With DFT-PBEsol, we obtain for FeCo$_{2}$Pd [Pmm2] a V/N of 12 Å³/atom. With MACE-MPA-0+D3(BJ) (machine-learned potential), we obtain for GeSiN2 [R3m] (+1% biaxial strain in the (0001) plane) a V/N of 13 Å³/atom. Calculations on SnSiGe$_{2}$ [R3m] (biaxially strained by +3% in the (0001) plane) with DFT-PBE yield a V/N of 27 Å³/atom. As measured, unstrained MgBr2 (P-3m1) has a band gap of 8.2 eV. Calculations on CdI2-type magnesium bromide (biaxially strained by -1% in the (0001) plane) with GW (G0W0@PBE) yield a calculated lowest direct bandgap of 6.577 eV. Calculations on Hg$_{6}$SeS$_{2}$Te$_{3}$ [P31m] with DFT-PBEsol yield a V/N of 30 Å³/atom. Calculations on Pb3SSeTe [P3m1] with SevenNet-l3i5 (machine-learned potential) yield an elastic stiffness constant C$_{44}$ of 32.95 GPa, a Hill-averaged Poisson ratio of 0.290, a longitudinal sound speed in the polycrystalline material of 3.061 km/s, a S-wave velocity of the polycrystalline material of 1.665 km/s and a Debye temperature derived from elastic moduli of 176.6 K. With DFT-PBEsol, we obtain for a freestanding sheet of Hf$_{3}$VSe$_{8}$ (remark: doubtful) an a of 7.191 Å, an avg. NN distance r$_{NN}$ of 2.571 Å, a thickness between the outermost atoms of 3.259 Å, a shortest V–neighbor distance in the first coordination shell of 2.523 Å and a longest V–neighbour distance in the first coordination sphere of 2.523 Å. In the lab, LiCl (Fm-3m) shows a band gap of 9.5 eV (rock-salt, approximate). Calculations on rock-salt LiCl [Fm-3m] with GW (G0W0@PBE) yield a calculated energy gap of 9.1 eV. With DFT-PBEsol, we obtain for GeSn$_{3}$Si$_{2}$N$_{8}$ [C2] (biaxially strained by -0.75% in the (001) plane) a V/N of 12 Å³/atom. With DFT-PBEsol, we obtain for CdHgS$_{2}$ [P$\bar{4}$m2] (uniaxial strain ∥ [110]: +2%, transverse dimensions constant) an E$_{strained}$ − E$_{unstrained}$ of 1.961 meV/atom and a σ (uniaxial, tension positive) of 1.436 GPa. Calculations on Ag$_{3}$NiB$_{2}$O$_{6}$ [P2$_{1}$/c] with PBE+U yield a total magnetic moment per atom of 0.2 μ_B/atom. Experiment gives Ta2O5 (Pmmm) a volume of 12.73 Å³/atom (diffraction). With MACE-MPA-0 (machine-learned potential), we obtain for Ta$_{2}$O$_{5}$ (tantalum pentoxide) [Cmmm] a V/N of 14 Å³/atom.